First-principles data

DFT-PBEsol gives ordered Sn$_{0.5}$Ge$_{2.5}$N$_{4}$ (Pm) a calculated band gap of 1.57 eV.
DFT-HSE06 gives Cu1 S3 Ta1 (Pnma) (remark: doubtful: the step to a band edge, which was taken from another method's bands, may not hold here) a calculated band gap of 1.08 eV. In the lab, Cu1 S3 Ta1 (Pnma) shows an optical gap of 1.0 eV (roughly, at an unstated temperature, by diffuse reflectance, on a powder).
GLLB-SC predicts that a 2D slab of S1 Se1 Zr1 (P3m1) (number of layers: 3) has a calculated band gap of 1.15 eV. As measured, S1 Se1 Zr1 (P-3m1) has a band gap of 1.46 eV (single crystal, n-type, approximate).
DFT (LDA) predicts that a 2D slab of Mo1 Se2 Te2 W1 (Pm) (layer count 1) has a calculated band gap of 1.26 eV.
DFT (LDA) predicts that a 2D slab of S1 Se1 W1 (C2/m) (number of layers: 2) has a calculated band gap of 1.23 eV. As measured, S1 Se1 W1 (P3m1) has an optical gap of 1.89 eV (film, 1 layer, 4 K, reflectance contrast and photoluminescence).
DFT-PBEsol predicts that Mo3 Na1 Se3 (0001) (P6$_{3}$/m) (11.3 Å thin film) has a calculated band gap of 0.00 eV.
DFT-r2SCAN gives rock-salt ScN (001) (Fm$\bar{3}$m) (11.2 Å thin film) a calculated band gap of 0.33 eV. Experiment gives bulk ScN (Fm-3m) a band gap of 0.9 eV.
HSE06@PBE gives ordered Ga$_{0.8}$Al$_{0.2}$As (010) (Cm) (8.0 Å thin film) a calculated band gap of 1.66 eV. Measurements on Ga0.8Al0.2As (alloy, F-43m) find a band gap of 1.76 eV (film, low temperature, -400 mV bias, photocurrent onset).
HSE06@PBE predicts that the (100) surface of TaNO (C2/m) (6.2 Å film) has a calculated band gap of 3.83 eV. In the lab, bulk TaNO (C2/m) shows an optical gap of 2.15 eV (roughly, at an unstated temperature).
DFT-HSE06 predicts that B1 N1 (P$\bar{6}$m2) has a calculated band gap of 5.63 eV. As measured, it has an optical gap of 6.04 eV (deep-UV cryogenic micro-photoluminescence of the exciton).
DFT-PBE predicts that Ca1 H4 Mg1 (P2$_{1}$/m) has a calculated band gap of 2.36 eV.
DFT-HSE06 predicts that Ge1 O8 Si2 Sn1 (P3) has a calculated band gap of 4.86 eV.